Computed values

Sm2PdGeRu2O12 in P312, No. 149 by r2SCAN+rVV10 → K0 170 GPa
Tl2BaTe2O8 in R-3m by r²SCAN → theoretical density 6.42 g cm⁻³, E_compound − E_competing phases 100 meV per atom, cohesive energy per atom 3.92 eV/atom
Y5Fe4CoB5 in P4/n by r²SCAN → theoretical density 5.45 g cm⁻³, E_compound − E_competing phases 37 meV per atom, cohesive energy per atom 5.32 eV/atom, DOS at EF 0.57 per eV per atom
potassium cyanide in P4/mmm, No. 123 by DD-RSH-CAM → calculated energy gap 5.75 eV
zinc titanium nitride in Cc, No. 9 by r²SCAN → K0 171 GPa
Bi2SnS5 in C2/m, No. 12 by r2SCAN+rVV10 → theoretical density 5.85 g cm⁻³, E_compound − E_competing phases 26 meV per atom, cohesive energy per atom 3.45 eV/atom
Bi2Fe2O5 in P3 by r2SCAN+U+rVV10 → net spin moment 0.00 Bohr magnetons per atom
beta-Ti3Au in Pm-3n, No. 223 by r²SCAN → net spin moment 0.00 Bohr magnetons per atom
Ag5S3 in P-1, No. 2 by r2SCAN+rVV10 → E_f -0.07 eV/atom
Ru3Si in P21/m, No. 11 by r²SCAN → volume per atom 13.0 Å^3/atom
FePdSnGeS4 in Pc, No. 7 by r2SCAN+rVV10 → E_f -0.46 eV/atom
CuZnVO4 in R3, No. 146 by r2SCAN+U+rVV10 → net spin moment 0.00 Bohr magnetons per atom
chalcopyrite copper aluminium diselenide by HSE → calculated Eg^dir 2.28 eV, calculated SOC-corrected band gap 2.24 eV [lab value: band gap = 2.67 eV (chalcopyrite, 298 K), band gap = 2.71 eV (chalcopyrite)]
Ba2NiGe2P5 in P-1, No. 2 by r²SCAN → volume per atom 23.7 Å^3/atom
magnesium metaborate in C2/c, No. 15 by HSE → calculated Eg^dir 7.86 eV
Ca3Co2O5Br2 in Imm2, No. 44 by r2SCAN+U+rVV10 → theoretical density 4.32 g cm⁻³
Na2VMnH6 in P4/mnc, No. 128 by r2SCAN+rVV10 → E_f -0.21 eV/atom
Sc5Ge2 in R-3m, No. 166 by r²SCAN → largest atom-resolved magnetic moment 0.74 μ_B, net magnetization 0.37 T, absolute value of the spin polarization at EF 32 %, energy gain of the FM state over the most stable alternative spin configuration 14 meV per magnetic atom
Mg3Fe3SnGe2 in Pmmn, No. 59 by r²SCAN → modulus of elasticity in shear 39 GPa, elastic modulus (E) 101 GPa
Rh4As3 in Pnma by r2SCAN, Reuss's bound at 300 K → Reuss bulk modulus KR at 300 K (r2SCAN) 174.8 GPa
VCu2Bi in Pmm2, No. 25 by r2SCAN+rVV10 (remark: the magnetic order is undecided) → largest atom-resolved magnetic moment 1.86 μ_B, net magnetization 0.00 T, absolute value of the spin polarization at EF 1 %
copper(II) pyrophosphate in Fdd2, No. 43 by r²SCAN → largest atom-resolved magnetic moment 0.72 μ_B, net magnetization 0.00 T, energy gain of the FM state over the most stable alternative spin configuration -4 meV per magnetic atom
A7 antimony by r2SCAN+D4 → volume per atom 30.8 Å^3/atom [lab value: volume = 29.99 Å³/atom (78 K, diffraction)]
Ta2OsSi in P42/n, (100) surface by r²SCAN → WF 4.65 eV
Ru2VO7 in P-1, No. 2 by r2SCAN+rVV10 → largest atom-resolved magnetic moment 1.09 μ_B, net magnetization 0.00 T, absolute value of the spin polarization at EF 68 %
L12 Ni3Pd by r²SCAN → theoretical density 9.99 g cm⁻³, cohesive energy per atom 4.48 eV/atom, DOS at EF 1.24 per eV per atom
Co2ClF3 in P2/m, No. 10 by r2SCAN+U+rVV10 → E_f -1.99 eV/atom
Fe3Ni2Cu3 in P4mm, No. 99 by r²SCAN → modulus of elasticity in shear 68 GPa, elastic modulus (E) 181 GPa
MnSnVO6 in Pca21 by r2SCAN+U+rVV10 (remark: the magnetic order is undecided) → net spin moment 0.44 Bohr magnetons per atom
Bi2WO5(O2) in Pca21, No. 29 by r2SCAN+rVV10 → volume per atom 12.8 Å^3/atom
SrP in P-62m, No. 189 by r2SCAN+rVV10 → volume per atom 28.1 Å^3/atom [lab value: volume = 28.14 Å³/atom (diffraction)]
CoPd5Te4 in I222, double counting: fixed, bands: pbesol, kelvin: 600 by PBEsol+DMFT at 600 K with a fixed double counting, paramagnetic → energy gap from paramagnetic DMFT 0.0 eV, DMFT mass enhancement 1/Z 1.20, coefficient of the T-linear electronic heat capacity per formula unit in DMFT 18.6 mJ/(mol K²), maximum persistent local moment μ_loc (one Cartesian component, paramagnetic DMFT) 0.30 μ_B, largest equal-time local moment along one axis in DMFT 1.45 μ_B